First-principles data

ordered Mg0.25Hg0.75S in P-43m | HSE12 | calculated bandgap energy: 1.68 eV
(100)-oriented Al4Co3Ni2Ru3 surface in P2/m, 12.1 Å thin film | HSE06 | calculated bandgap energy: 0.00 eV
SiTaTi in P4/nmm | r2SCAN+SOC | calculated bandgap energy: 0.00 eV
(0001)-oriented BLa2Pd6 surface in P-3m1, 15.9 Å thin film | HSE12s | calculated bandgap energy: 0.00 eV
(111)-oriented NNi6Pd2 surface in Fm-3m, 4.2 Å thin film | HSE06 | calculated bandgap energy: 0.00 eV
EuCo2Si2 in I4/mmm | HSE12 | calculated bandgap energy: 0.00 eV; vs experimental value: band gap 0 eV (a metal, no gap)
ordered IrAl0.5Ga0.5O4 in Imm2 | PBEsol | calculated bandgap energy: 0.00 eV
Ca2FP in Pmmn | WC | calculated bandgap energy: 1.05 eV
Y6NiSi2 in P-62m | HSE06 | calculated bandgap energy: 0.00 eV
BCIn2Ni2Rh4 in I4/mmm | r²SCAN | calculated bandgap energy: 0.00 eV
ordered W0.5Mo0.5S1.5Te0.5 in Cm, two-dimensional structure, 2-layer | LDA | calculated bandgap energy: 0.42 eV
In4NP3 in P3m1, (11-20) surface, 4.0 Å film | HSE06 | calculated bandgap energy: 2.65 eV
ullmannite-type IrSbSe | HSE06 | calculated bandgap energy: 1.94 eV
HfMn2 in P63/mmc | OFR2 | calculated bandgap energy: 0.00 eV
Cl2IK3 in P-3m1 | PBEsol | calculated bandgap energy: 3.63 eV
Ge3N4 (germanium nitride) in I-43d | PBEsol | calculated bandgap energy: 1.87 eV
(010)-oriented Pd3Pt4 surface in Immm, 5.9 Å thin film | LDA | calculated bandgap energy: 0.00 eV
ordered PtSe1.5Te0.5 in Pm, two-dimensional structure, 2-layer | LDA (remark: doubtful: the gap is so narrow that the bands may be crossed or inverted) | calculated bandgap energy: 0.07 eV
(11-20)-oriented CrO6OsTl surface in P312, 10.2 Å thin film | HISS | calculated bandgap energy: 0.71 eV
Ti5NbCo6 in Immm, (010) surface, 9.7 Å film | HSE06 | calculated bandgap energy: 0.00 eV
CoIn2NiSb2, slab cut parallel to the (11-20) plane, slab thickness ca. 9 Å, Miller indices {110} referred to the underlying cubic lattice | r²SCAN | calculated bandgap energy: 0.00 eV
IrPd2Sn4, (10-11) film, about 11 Å thick (on the ordered crystal's own axes), with Ge for the outermost Sn | HSE06 | calculated bandgap energy: 0.00 eV
(10-11)-oriented InLa2Pd6 surface in P-3m1, 7.7 Å thin film | PBEsol | calculated bandgap energy: 0.00 eV
Mg5LaY2 in I4/mmm, (100) surface, 7.9 Å film | PBEsol | calculated bandgap energy: 0.00 eV